DFT results

r2SCAN run on tetragonal Ag3Cd (space group I4/mmm, no. 139) finished: r2SCAN electron-phonon resistivity at 300 K in the lowest-resistivity direction = 2.91 μΩ cm
HSE06, intrinsic part, bands filled at 300 K run on trigonal Bi3TeS2 (space group P-3m1, no. 164) finished: σ_SH (HSE06) = 77 ħ/e S/cm, σ_SH (HSE06, spin ∥ spin current) = 142 ħ/e S/cm
HSE06 run on orthorhombic Mg2ZnS3 (space group Cmc21, no. 36) finished: calculated minimum vertical gap between the valence and conduction bands = 4.16 eV, density ρ = 2.67 g cm⁻³, energy above the convex hull of competing phases = 15 meV/atom
Boltzmann equation in the hybrid HSE06 run on ilmenite-type MgSnO3 (space group R-3) finished: lattice thermal conductivity anisotropy ratio κ_max/κ_min at 300 K (BTE, HSE06) = 1.10, lattice thermal conductivity along the least conductive direction at 300 K (BTE, HSE06) = 12.02 W/(m K), HSE06 average phonon linewidth-to-frequency ratio at 300 K = 1.4 %, HSE06-BTE ⟨κ_l⟩ at 300 K = 12.82 W/(m K) [observed: MgSnO3 (phase not stated): thermal conductivity = 0.0808 W/(cm K) (321.7 K, bulk density 5.18 g/cm3, water absorption 0.26%)]
phonons alone in r²SCAN, at 300 K run on In4As3Se (space group I-42m) finished: electron MFP at 300 K (r²SCAN, incl. SOC correction if any) = 8.8 nm, phonon-limited electrical resistivity at 300 K = 35.08 μΩ cm
HSE06 run on TlSe-type thallium indium disulfide finished: calculated VBM–CBM gap = 1.40 eV [observed: TlInS2 (monoclinic layered, C2/c): band gap = 2.23 eV (300 K, optical measurements)]
r2SCAN run on ilmenite-type CuVO3 (space group R-3, no. 148) finished: max. principal κ_L (300 K, BTE, r2SCAN) = 4.72 W/(m K)
r²SCAN+rVV10 run on Zn5Se4S (space group R3m), (11-23) surface finished: surface energy = 0.70 J/m^2
r²SCAN+U run on orthorhombic Y3FeO6 (space group Cmc21, no. 36) finished: net spin moment = 0.50 μ_B/atom
Slack's formula on r²SCAN+rVV10's elastic constants run on tetragonal Zn2GeSiP4 (space group I-4, no. 82) finished: phonon thermal conductivity at T = 300 K (Slack model) = 15.9 W/(m K)
HSE06 run on chalcopyrite BeGeP2 finished: calculated VBM–CBM gap = 1.60 eV
r2SCAN run on cubic Sc4Ni7Si6 (space group Im-3m, no. 229) finished: density ρ = 5.47 g cm⁻³, energy above the convex hull of competing phases = 57 meV/atom, cohesive energy per atom = 5.27 eV atom⁻¹, Fermi-level density of states = 0.69 per eV per atom
r2SCAN run on spinel mercury indium sulfide finished: phononic thermal conductivity κ_ph parallel to the crystallographic a axis at 300 K from the BTE at the r2SCAN level = 1.63 W/(m K), BTE-calculated b-direction phonon thermal conductivity κ_ph at 300 K in r2SCAN = 1.63 W/(m K), c-axis phonon thermal conductivity κ_ph at T = 300 K (Boltzmann transport equation, r²SCAN meta-GGA) = 1.63 W/(m K), phonon MFP at 50% of cumulative κ_L at 300 K from the Boltzmann transport equation with r2SCAN = 11.4 nm, isotopically pure average lattice thermal conductivity at 300 K (r2SCAN, BTE) = 1.64 W/(m K), τ_4ph⁻¹/τ_tot⁻¹ for heat-carrying modes (r2SCAN-BTE, T = 300 K) = 12.0 %
r2SCAN run on ZrCo2Si2 (space group I4/mmm) finished: atomic volume = 13.3 Å³/atom
r²SCAN+rVV10, at 300 K with vibrations run on monoclinic AgInSeS (space group Cc, no. 9) finished: r2SCAN volume at 300 K including vibrational effects = 25.88 Å³/atom
Boltzmann equation in PET-MAD, on a structure that the potential relaxed and DFT didn't run on tetragonal zinc gallium selenide (ZnGa2Se4) (space group I-4, no. 82), temperature: 300 finished: wave-like tunneling fraction of κ_L at 300 K from the Boltzmann transport equation with a machine learning potential = 0.69 %, fractional four-phonon scattering rate Γ_4/Γ_tot of heat-carrying phonons at 300 K from the Boltzmann transport equation (BTE) using an ML interatomic potential = 6.9 %, phonon MFP at 50% of cumulative κ_L at 300 K from the Boltzmann transport equation with an MLIP = 108.3 nm, κ_lat (a axis, 300 K, MLIP-BTE) = 7.70 W/(m K), MLIP-based phonon thermal conductivity in the b direction at 300 K from Boltzmann transport theory = 7.70 W/(m K), c-axis lattice thermal conductivity at 300 K from the Boltzmann transport equation with a machine-learned potential = 10.00 W/(m K)